MACE-MPA-0 (machine-learned potential) run on Ga5As4Sb (Cm, monoclinic), P atom occupying an As lattice site (site 3 of 4), 1/12 substitution finished: substitution energy = -0.2 eV
PBEsol run on C15 ScAl2 (Fd-3m), Zr substituting for Sc, 1 in 8 finished: substitution energy = -0.2 eV
r2SCAN run on TaSnSe4 (P2/m) (remark: doubtful: it includes the strain energy of another functional's geometry) finished: energy of formation = -0.6 eV/atom
PET-MAD-S 1.6 (machine-learned potential) run on InBP2 (R3m, rhombohedral), Ge atom occupying a P lattice site (4-fold site), 1/14 substitution finished: substitution energy = 1.5 eV
PBE+D3(BJ)+SOC run on BiSbSTe2 (R3m, rhombohedral) (remark: doubtful: the gap is so narrow that the bands may be crossed or inverted) finished: calculated smallest direct gap = 0.088 eV
PW91 run on GeSiO4 (P-42_1m, tetragonal), neutral missing Si atom, 24-site supercell (remark: doubtful: the moment doesn't fit the electron count, so bands are partly filled on this k-mesh) finished: calculated widest gap near the Fermi level = 2.579 eV, calculated gap between filled and empty levels = 0.000 eV
HSE06@PBE run on Zn2SSe (11-20) (P3m1, trigonal), slab thickness = 7.8 Å finished: electron affinity = 3.2 eV
MACE-MPA-0 (machine-learned potential) run on NaCl-type ScSb (001), slab thickness = 17.6 Å finished: surface energy = 0.5 J/m2
PBE+D3(BJ) run on Cs2CdCl2F2 (I4/mmm, tetragonal) finished: bulk modulus = 27 GPa
PBE+D3(BJ) run on α-As2Se3, sheet, 1 monolayer finished: energy of formation = 0.0 eV/atom
PBEsol run on Ga2Al3As3Sb2 (P1, triclinic), neutral antisite Al on the Sb sublattice (next to 3 Al and 1 Ga), 30-site supercell (remark: doubtful: the moment doesn't fit the electron count, so bands are partly filled on this k-mesh) finished: net spin moment of the cell = 0.665 μB, largest spin moment on one atom = 0.048 μB
PBE run on MoS2, neutral antisite Mo on the S sublattice in a sheet, 36-site supercell finished: net spin moment of the cell = 2 μB, largest spin moment on one atom = 1.736 μB
PBE run on Al5PAs4 (Imm2) finished: shear modulus (Hill average) = 41.24 GPa, Young's modulus (Hill average) = 103.5 GPa, Poisson's ratio (Hill average) = 0.255, Vickers hardness (empirical estimate) = 6.227 GPa, longitudinal speed of sound in a polycrystal = 6.099 km/s
LDA run on MnCo (110) (Pm-3m, cubic), slab thickness = 9.9 Å finished: density of states within about 0.2 eV of the Fermi level = 1.304 states/eV per atom, spin polarisation near the Fermi level = 36.84 %, largest spin moment on one atom = 2.897 μB
PBEsol run on chalcopyrite CuGaTe2 (I-42d), (110) surface, 4.2 Å film finished: electron affinity = 3.8 eV
PBEsol run on CuPt-ordered GaAlAs2 (R3m), (11-20) surface, 6.0 Å film finished: ionization energy = 5.2 eV
PBE+D3(BJ) run on SnCuO2 (P4mm, tetragonal), sheet, 4 ML (remark: doubtful) finished: density of states within about 0.2 eV of the Fermi level = 0.408 states/eV per atom
PBE run on Cd6TeS3Se2 (Cm, monoclinic), neutral missing Cd atom (site 6 of 6), 36-atom cell, chemical potentials of the pure elements finished: defect formation energy = 3.4 eV
HSE06@PBE run on InS (P63/mmc), sheet, 4 layers finished: ionization energy = 6.3 eV
LDA run on Li2PdH4 (I4/mmm, tetragonal) finished: calculated band gap = 0.9 eV
rVV10 run on CrSiTe3 (R-3), sheet, 1 layer finished: largest spin moment on one atom = 3.002 μB
r2SCAN run on CuPt-ordered Ga2PAs, neutral antisite As on the P sublattice, 28-atom cell, chemical potentials of the pure elements (remark: doubtful: it includes the strain energy of another functional's geometry) finished: defect formation energy = 0.1 eV
PBE run on MgZn3O4 (Pm-3m, cubic) finished: calculated widest gap near the Fermi level = 1.333 eV, calculated gap between filled and empty levels = 1.333 eV; vs experiment: MgZn3O4 (alloy, P63mc): band gap = 3.83 eV (film, optical absorption)
vdW-DF-cx run on Bi2InSbTe6 (Cm, monoclinic), neutral missing Te atom (site 1 of 6), 30-site supercell finished: density of states within about 0.4 eV of the Fermi level = 0.269 states/eV per atom
PBEsol run on Bi4TeS5, sheet finished: energy of formation = -0.3 eV/atom
HSE06@PBE run on beta-Ga2O3 (C2/m), (100) surface, 17.9 Å film finished: electron affinity = 4.4 eV; vs experiment: electron affinity = 4 eV (single crystal, (100) face, photoemission spectroscopy)
mBJ run on SiGe (Cc, monoclinic) finished: calculated widest gap near the Fermi level = 1.127 eV, calculated gap between filled and empty levels = 1.127 eV; vs experiment: Si0.5Ge0.5 (alloy, amorphous): optical gap = 1.43 eV (film, hydrogenated a-Si,Ge:H, about 50 at.% Ge, magnetron sputtered, Tauc plot)
PBEsol run on Fe4Co2NiPd (Pmma) (remark: doubtful: the cell and its end members may not have kept one structure) finished: energy of mixing from Fe2CoNi and Fe2CoPd in the Pmma structure = 33.17 meV/atom
PBE run on ScAlN2 (11-20) (P3m1, trigonal), slab thickness = 5.0 Å finished: electron affinity = 2.6 eV
revPBE run on SnBiSbTe4, sheet finished: ionization energy = 5.0 eV
r2SCAN run on W2MoGeSi5 (Cm), (010) surface, 9.1 Å film finished: density of states within about 0.2 eV of the Fermi level = 0.471 states/eV per atom
PBE+D3 run on Ga6As2SbP3 (Cm, monoclinic) finished: hole mass (harmonic mean over directions) = 0.172 m_e